LDA (VWN) predicts that Pd7In (I4/mmm) has a density of states within about 0.2 eV of the Fermi energy of 1.320 states/eV per atom.
r²SCAN gives Hf5N4 (I4/m) (under biaxial strain of -1.2% in the (110) plane) a c-axis length of 4.503 Å, a mass density of 13.95 g/cm³, an average distance from each atom to its closest neighbor of 2.193 Å, a shortest N nearest-neighbour distance of 2.177 Å, a first-shell N bond distance (max.) of 2.274 Å and a lattice strain Δd/d0 of the (110) planes of 0.877 %.
GGA-PBEsol predicts that Ba5YN6 (C2/m) has a density of states within about 0.4 eV of the Fermi energy of 1.169 states/eV per atom.
GGA-PBEsol predicts that MnAg5 (Amm2) (remark: not the ground state) has a mass density of 10.05 g/cm³, an average distance from each atom to its closest neighbor of 2.814 Å, a lattice parameter along the a axis of 4.670 Å, a unit-cell edge length b of 2.859 Å, a c-axis length of 14.71 Å and an avg. NN distance at the Ag site (12 neighbors) of 2.853 Å.
PET-OMat-S (machine-learned potential) gives TiNbNi2Zn2 (P-3m1) a formation enthalpy of -0.27 eV/atom.
vdW-DF-cx predicts that fluorite-type FeSi2 (under biaxial strain of +1.5% in the (111) plane) has a calculated electronic band gap of 0.00 eV. When unstrained FeSi2 (beta (orthorhombic), Cmce) is measured, the band gap is 0.81 eV (single crystal, 4 K, optical transmission).
SOGGA predicts that Ca6AlSnO2 (Fm-3m) has a mean atomic volume of 21.8 A^3/atom.
TASK gives Ga2STe2 (Imm2) (under biaxial strain of +0.75% in the (100) plane) an electron effective mass m* of 0.35 m_0.
PET-OMat-S (machine-learned potential) predicts that Ti2NbCrC3 (Cm) has a min. optical phonon freq. at Γ (imag. as negative) of 201.3 cm^-1.
HSE gives Y2Co2O5 (P42/m) a magnetic moment of 0.22 μB/atom.
GGA-PBEsol gives Ba2CdF6 (I4/mmm) a calculated Eg (direct) of 4.914 eV.
GGA-PBEsol gives KCO2H (Cmcm) (under biaxial strain of +1% in the (100) plane) a threshold energy for strong absorption (10 per micrometer) of 5.565 eV, a R(589 nm) of 5.479 %, a refractive index at a wavelength of 589 nm of 1.611, an optical extinction coefficient at a wavelength of 589 nm of 0.000, a refractive index at a wavelength of 193 nm of 1.483 and an optical extinction coefficient at a wavelength of 193 nm of 0.675.